DFT results

[HSE06] tetragonal AgGaMgTe3 (No. 122): calculated Eg^dir = 1.67 eV, calculated band gap in the presence of spin-orbit coupling = 1.44 eV
[r²SCAN] cubic CsO2Sc (No. 227): V/N = 23.0 Å^3/atom
[r2SCAN+rVV10] monoclinic F5LiSi (No. 15): calculated Eg^dir = 8.64 eV
[HSE06] orthorhombic AlLaO3 (No. 74): calculated Eg^dir = 5.20 eV [experiment: AlLaO3 (R-3c): band gap 5.6 eV (single crystal, optical measurement)]